* Ag2TeBr6 in R-3: r2SCAN+rVV10 lowest antisite pair formation energy 1.46 eV
* KZrS2 in R-3m: r2SCAN+rVV10 magnetic moment 0.00 μB per atom
* Y3ZrO in Pm-3m, cubic: r2SCAN+rVV10 mass density 5.39 g/cm³, formation energy ΔE_cp relative to the most competing phases 116 meV atom⁻¹, E_coh 5.56 eV per atom, density of states at the Fermi level 0.73 per eV per atom
* Sc5HfN4 (001) in C2/m, monoclinic: r2SCAN work function Φ 3.52 eV
* Mg8V5O16 in C2/m, (01-1) surface, on: anion: r2SCAN+U anion-site hydrogen adsorption energy ΔE_ads -0.77 eV
* Sc3Ga5O12 in Ia-3d, (110) surface: the study of adsorption in HSE06+D4 (starting from r2SCAN's structures) adsorption energy of fluorine from HSE06 with the D4 dispersion correction -0.267 eV
* LiNbO3-type zinc metatitanate: r2SCANh cell volume per atom 10.2 Å³/atom
* Ruddlesden-Popper SrLa2Al2O7 (001): r2SCAN valence band maximum below the vacuum level 4.27 eV
* TiNbOs in Cmcm, orthorhombic: r2SCAN cell volume per atom 15.8 Å³/atom
* PrMg2Ni7Al2 in R-3m: r2SCAN (remark: 4f moments left out) magnetic moment 0.00 μB per atom
* Mg2TeO5 in Cmcm, orthorhombic: r2SCAN+rVV10 mass density 4.40 g/cm³, formation energy ΔE_cp relative to the most competing phases 56 meV atom⁻¹, E_coh 4.68 eV per atom
* rocksalt hafnium nitride in Fm-3m, cubic: PBEsol cell volume per atom 11.4 Å³/atom; vs measured: volume = 11.53 Å³/atom (diffraction)
* Er2RhAl4Ge2 in I4/mmm, tetragonal: RPA on RPBE's orbitals, for r2SCAN's lowest face E_surf (RPA) 1.22 J m-2
* RbFe2P2 in I4/mmm, tetragonal, B(i): r2SCAN (remark: may include the filling of a band) binding energy of a single interstitial B atom -1.73 eV
* HoCr4Al8 (100) in I4/mmm, tetragonal: r2SCAN surface energy per unit area 1.51 J m-2
* Y4AgS2 in I4/mmm: r2SCAN mass density 5.13 g/cm³, formation energy ΔE_cp relative to the most competing phases 66 meV atom⁻¹, E_coh 4.96 eV per atom, density of states at the Fermi level 0.57 per eV per atom
* tetragonal γ-lithium aluminate: r2SCAN mass density 2.63 g/cm³, formation energy ΔE_cp relative to the most competing phases 11 meV atom⁻¹, E_coh 5.67 eV per atom; vs measured: density = 2.61 g/cm³ (γ, theoretical (X-ray) density, from crystallographic data)
* GeSeS in P21/c, monoclinic: evGW0 from r2SCAN evGW0 direct band gap 3.83 eV
* Hf3MnFe8 in R3m: r2SCAN modulus of elasticity in shear 93 GPa, Young's modulus of elasticity 233 GPa
* Ba8Pt5 in Amm2, orthorhombic: r2SCAN+rVV10 cell volume per atom 34.1 Å³/atom
* LaMo6Se8 (01-12) in R-3, rhombohedral: r2SCAN work function Φ 5.01 eV
* Fe13O15 in P-1, (102) surface: r2SCAN+U cation-site CO adsorption energy -0.57 eV
* jimboite (manganese orthoborate), (011) face: r2SCAN+U cation-site H2O adsorption energy -0.79 eV, cation-site NH3 adsorption energy -0.79 eV, H2O adsorption energy minus NH3 adsorption energy on a metal/metalloid cation 0.00 eV
* AuSc7In8F48 in R-3: r2SCAN (remark: the magnetic order is undecided) site magnetic moment (max.) 1.06 μ_B, saturation magnetic polarisation J_s 0.02 T, ferromagnetic stabilization energy relative to the lowest competing magnetic order 0.0 meV per magnetic atom
* Ag2MoO4 in Fd-3m: HSE06 calculated minimum direct band gap 3.60 eV; vs measured: optical gap = 3.38 eV (the highest of five samples, the lowest being 3.30 eV, at an unstated temperature, by diffuse reflectance, on a powder)
* Ca2SF2 in P-3m1, trigonal: r2SCAN modulus of elasticity in shear 43 GPa, Young's modulus of elasticity 108 GPa
* Sr5Nb4O15 in P-3c1, trigonal: r2SCAN electronic dielectric permittivity ε_el (r2SCAN meta-GGA) 4.49
* Ti2Cu in I4/mmm, (103) surface: r2SCAN work function Φ 4.24 eV
* HoAuPb (100) in F-43m, cubic, another termination: r2SCAN surface energy per unit area 1.26 J m-2
* YZr3N4 (100) in Pm-3m, cubic: the study of adsorption in HSE06+D4 (starting from r2SCAN's structures) adsorption energy of hydrogen from HSE06 with the D4 dispersion correction -0.60 eV
* Cu5O2(AsO4)2 in P-1: r2SCAN+U+rVV10 calculated minimum direct band gap 1.76 eV, calculated E_g^SOC 1.61 eV
* Tb2PtCu in Pmc21, orthorhombic, neutral Va(Cu): r2SCAN (remark: 4f moments left out) change in total supercell magnetisation on introducing a vacancy 0.00 μ_B